orthorhombic intermetallic AgCuZn₂ (Pmmn), in the PdCuZn₂ lattice
functional: r2SCAN
density of states within about 0.4 eV of the Fermi level: 0.248 states/eV per atom

monoclinic As₂OSe₂ (P2₁)
functional: r2SCAN+D3(BJ)
calculated band gap: 0.80 eV

cubic manganese cobalt germanide (MnCo₂Ge) (Fm3̄m), -1.5% (001) biaxial strain
functional: PBEsol
remark: without LO-TO splitting
highest zone-center phonon frequency: 284 cm-1

trigonal barium zinc fluoride (Ba₂ZnF₆) (P3̄m1)
functional: HSE06
formation energy: -3.52 eV/atom

cubic Rb₃OI (Pm3̄m)
functional: LDA
formation energy: -1.45 eV/atom

cubic potassium vanadium manganese fluoride (K₂VMnF₆) (Fm3̄m)
functional: PBEsol+U
shear modulus (Hill average): 31.03 GPa
Young's modulus (Hill average): 80.94 GPa
elastic constant C11: 137.0 GPa
elastic constant C12: 34.94 GPa
elastic constant C44: 21.97 GPa
largest spin moment on one atom: 4.410 μB

triclinic Pb₄CdHgS₄Se₂ (P1)
functional: HSE06
highest zone-centre vibration of the computed cell: 265.1 cm⁻¹
energy of mixing from Pb2CdS2Se and Pb2HgS2Se in the Cm structure: 0.327 meV/atom

CdSc3N (Pm-3m)
functional: r2SCAN+rVV10
formation energy: -1.18 eV/atom

rhombohedral aluminum chloride (AlCl₃) (R3̄), at 4.5 GPa
functional: r2SCAN+D3(BJ)
volume: 19.3 Å³/atom
experiment: AlCl3 (C2/m) at ambient pressure: volume 22.09 Å³/atom (diffraction)

rhombohedral InGaAsSb (R3m)
functional: LDA
density of states within about 0.2 eV of the Fermi level: 0.066 states/eV per atom

cubic intermetallic MnCoNiZn (F4̄3m)
functional: PBEsol
elastic Debye temperature: 457.8 K

trigonal tantalum nickel arsenide (TaNi₂As₂) (P3̄m1)
functional: PBEsol
resistivity times mean free path, ρλ (along c): 11.50 10⁻¹⁶ Ω m²

trigonal intermetallic Mg₃Pd₄Al₂ (P3̄m1)
functional: BEEF-vdW
formation energy: -0.70 eV/atom

tetragonal lanthanum copper nitride (LaCuN) (P4₂/mmc)
functional: r2SCAN
formation energy: -0.72 eV/atom

orthorhombic tantalum phosphide (TaP) (Cmcm)
functional: PBEsol
density of states within about 0.2 eV of the Fermi level: 0.465 states/eV per atom
mean Fermi velocity: 4.589 10⁵ m/s

trigonal rubidium lithium cadmium oxide (RbLiCdO₂) (P3m1)
functional: r2SCAN+D4
mean electron effective mass: 0.31 m_e